Simulation summary

* Ni₂SiO₄ (#51): r2SCAN+U maximum local magnetic moment 1.68 μB, magnetic polarization J 0.00 T, energetic preference for ferromagnetism over the lowest-lying alternative ordering -31 meV per magnetic atom [experiment: Ni2SiO4 (Pnma): ordered moment = 2.08 μB (for Ni, 2 K, neutron powder diffraction)]
* Nb₆Mn₆BeSi₃As₂ (#11): r2SCAN (remark: the magnetic order is undecided) maximum local magnetic moment 2.63 μB, magnetic polarization J 0.59 T, abs(P(EF)) 13 %, energetic preference for ferromagnetism over the lowest-lying alternative ordering 1 meV per magnetic atom